KLaBaF6 in P3 was studied in r²SCAN (remark: doubtful), where its electron effective mass equals 4.28 m0.

Hf₃GeSn₂ in P3m1, #156 was studied in HSE03, where its DOS near E_F (about ±0.2 eV) equals 0.525 states/eV per atom.

Within MACE-MPA-0 (machine-learned potential), HgBe3S2Se2 in Cmm2 is found to have a formation energy per atom of -0.63 eV atom⁻¹.

Within HSE06, Ti₂Mo₂GeSi in P4mm, #99 is found to have a calculated E_g of 0.00 eV.

Within HSE06, Mg₃Nb₂O₈ in C2/m, #12 is found to have a smallest first-neighbour distance of niobium of 1.829 Å and a distance from niobium to the furthest atom in its first coordination sphere of 1.910 Å.

Sb₄AlN₅ in I4̄m2, #119 was studied in r²SCAN, where its DOS near E_F (about ±0.2 eV) equals 0.359 states/eV per atom.

In the lab, unstrained BaSbO3 (breathing-distorted cubic perovskite, Fm-3m) shows a smallest direct gap of 2.54 eV (powder, 300 K, diffuse reflectance spectroscopy). Within HSE06, BaSbO₃ in R3̄, #148 (lattice fixed to that of BaBiO₃) is found to have a calculated E_g (direct) of 2.779 eV.

Within HSE06, Mg₂SnS₃O in Cm, #8 ([001], [010] shear strain component = +3.6%) (remark: without LO-TO splitting) is found to have a top zone-centre optical mode of 572 cm^-1.

Within PBEsol, BaSr5SSe3Te2 in Cm (-1.6% uniaxial strain along [100]) is found to have an energy relative to the unstrained structure of 2.155 meV atom⁻¹ and a uniaxial normal stress (compression negative) of -1.369 GPa.

Within LDA, V₂MoFe in Fm3̄m, #225 is found to have a cell volume per atom of 12.3 A^3/atom.

Within SOGGA, In₂Al in P4/mmm, #123 (remark: doubtful) is found to have a mean magnitude of the group velocity on the Fermi surface of 10.11 10⁵ m/s.

BaAuZn₂ in R3̄m, #166 was studied in LDA, where its formation energy per atom equals -0.38 eV atom⁻¹.